{"compound": "alpha-Sr₂VO₄", "experiment": "a = 3.837, c = 12.543 Å (powder, 280 K, high-resolution synchrotron XRD)", "method": "r²SCAN", "ρ_calc [g/cm³]": 5.243, "avg. NN distance r_NN [Å]": 2.100, "a-axis lattice constant [Å]": 3.800, "lattice parameter c [Å]": 12.73, "mean distance between the vanadium site and the 6 closest atoms [Å]": 1.935}
{"compound": "monoclinic PtV₂Se₆", "space_group": "C2/m", "system": "↑↓↑↓ spin stacking of (010) planes", "method": "r2SCAN+D3(BJ)", "ρ_calc [g/cm³]": 6.922, "avg. NN distance r_NN [Å]": 2.488}
{"compound": "NbRu2Al", "space_group": "P4/mmm", "system": "P4/mmm order with 33% unlike pairs", "method": "r²SCAN", "ρ_calc [g/cm³]": 9.162, "avg. NN distance r_NN [Å]": 2.658}
{"compound": "AlInSi2Te6", "space_group": "P312", "method": "HSE06+D3", "ρ_calc [g/cm³]": 5.268, "avg. NN distance r_NN [Å]": 2.541, "a-axis lattice constant [Å]": 6.938, "lattice parameter c [Å]": 7.285, "average distance from the Te site to its first coordination shell [Å]": 2.503}
{"compound": "CoNi₂O₄ spinel", "space_group": "Fd-3m", "method": "r²SCAN", "ρ_calc [g/cm³]": 5.908, "avg. NN distance r_NN [Å]": 1.918, "a-axis lattice constant [Å]": 8.145, "mean distance between the nickel site and the 6 closest atoms [Å]": 1.960}
{"compound": "rhombohedral WB₂", "space_group": "R-3m", "experiment": "WB2 (hexagonal): density = 12.75 g/cm³", "method": "r²SCAN", "ρ_calc [g/cm³]": 12.43, "avg. NN distance r_NN [Å]": 1.935, "a-axis lattice constant [Å]": 3.011, "lattice parameter c [Å]": 20.97, "mean distance between the tungsten site and the 10 closest atoms [Å]": 2.343}
{"compound": "trigonal Co₆PtNi₂", "space_group": "P-3m1", "method": "GGA-PBEsol", "ρ_calc [g/cm³]": 11.03, "avg. NN distance r_NN [Å]": 2.435, "a-axis lattice constant [Å]": 2.522, "lattice parameter c [Å]": 18.21, "mean distance between the cobalt site and the 12 closest atoms [Å]": 2.497}
{"compound": "Ni2AgIn2", "space_group": "P3m1", "method": "r²SCAN", "ρ_calc [g/cm³]": 8.922, "avg. NN distance r_NN [Å]": 2.578, "a-axis lattice constant [Å]": 4.304, "lattice parameter c [Å]": 5.278, "mean distance between the silver site and the 11 closest atoms [Å]": 2.844}